{"compound": "tetragonal SrSnO3", "space_group": "No. 123", "system": "cell parameters taken from SrTiO3", "method": "CHGNet 0.3.0 (machine-learned potential)", "remark": "without LO-TO splitting", "top optical phonon [cm⁻¹]": 824}
{"compound": "trigonal InGaN2", "space_group": "No. 156", "method": "DFT (PBEsol)", "remark": "without LO-TO splitting", "top optical phonon [cm⁻¹]": 646}
{"compound": "rutile TiO2", "method": "DFT-LDA", "remark": "without LO-TO splitting", "top optical phonon [cm⁻¹]": 816, "measured": "highest zone-centre phonon = 826 cm⁻¹ (rutile, Raman-active B2g mode)"}
{"compound": "rhombohedral Bi2Te2Se", "space_group": "No. 166", "system": "(0001)-plane biaxial strain: -4.5%", "method": "DFT-LDA", "remark": "without LO-TO splitting", "top optical phonon [cm⁻¹]": 165, "measured": "unstrained Bi2Te2Se (R-3m): highest zone-centre phonon = 154.7 cm⁻¹ (4 K, Raman scattering)"}
{"compound": "tetragonal BaN2", "space_group": "No. 139", "method": "DFT (PBE)", "remark": "without LO-TO splitting", "top optical phonon [cm⁻¹]": 1489}
{"compound": "L10 NiFe", "space_group": "No. 123", "system": "uniaxially strained by +3% along [001], zero transverse strain", "method": "MACE-MPA-0 (machine-learned potential)", "remark": "without LO-TO splitting", "top optical phonon [cm⁻¹]": 237}
{"compound": "tetragonal LiLaZn4Ge4", "space_group": "No. 99", "method": "MACE-MPA-0 (machine-learned potential)", "remark": "without LO-TO splitting", "top optical phonon [cm⁻¹]": 224}
{"compound": "tetragonal CsKAu2", "space_group": "No. 123", "method": "DFT (PBE)", "remark": "without LO-TO splitting", "top optical phonon [cm⁻¹]": 115}
{"compound": "tetragonal SrPbTi2O6", "space_group": "No. 107", "method": "DFT (PBE)", "remark": "without LO-TO splitting", "top optical phonon [cm⁻¹]": 792}
{"compound": "trigonal MgZnPI", "space_group": "No. 156", "system": "(0001)-plane biaxial strain: +1.6%", "method": "PET-OMat-S (machine-learned potential)", "remark": "without LO-TO splitting", "top optical phonon [cm⁻¹]": 346}
{"compound": "wurtzite ZnS", "space_group": "No. 186", "system": "+2% (0001) biaxial strain, out-of-plane dimension fixed", "method": "DFT (PBE)", "remark": "without LO-TO splitting", "top optical phonon [cm⁻¹]": 309, "measured": "unstrained ZnS (F-43m): highest zone-centre phonon = 276.9 cm⁻¹ (inelastic neutron scattering at room temperature)"}
{"compound": "orthorhombic SnWO5", "space_group": "No. 38", "method": "SevenNet-0 (machine-learned potential)", "remark": "without LO-TO splitting", "top optical phonon [cm⁻¹]": 851}
{"compound": "trigonal CdZnSSe", "space_group": "No. 156", "system": "cell parameters taken from HgZnSSe", "method": "DFT (PBEsol)", "remark": "without LO-TO splitting", "top optical phonon [cm⁻¹]": 271}
{"compound": "tetragonal GaAlP2", "space_group": "No. 115", "method": "MACE-MPA-0 (machine-learned potential)", "remark": "without LO-TO splitting", "top optical phonon [cm⁻¹]": 416}
{"compound": "rhombohedral AlInO3", "space_group": "No. 161", "method": "MACE-MPA-0 (machine-learned potential)", "remark": "without LO-TO splitting", "top optical phonon [cm⁻¹]": 650}
{"compound": "rhombohedral ZnGaPS", "space_group": "No. 160", "method": "DFT (PBEsol)", "remark": "without LO-TO splitting", "top optical phonon [cm⁻¹]": 372}